titanium tin sulfide (TiSnS₄), sheet, cell parameters taken from ZrSnS₄ by WC => conduction band minimum below the vacuum level 6.40 eV
titanium zirconium silicide (TiZrSi₂) [Pmc2₁, No. 26] by DFT (PBEsol) => density of states N(E) averaged over approximately EF ± 0.2 eV 0.311 states/eV per atom
Ta3AlC2 [P63/mmc], +1.5% uniaxial strain along [0001] by DFT-LDA => V/N 13.0 Å³ per atom; vs measured: unstrained Ta3AlC2 (P63/mmc): volume 13.18 Å³/atom (293 K, diffraction)
MnPtGa [P63/mmc] by SevenNet-0 (machine-learned potential) => V/N 15.1 Å³ per atom; vs measured: volume 15.08 Å³/atom (diffraction)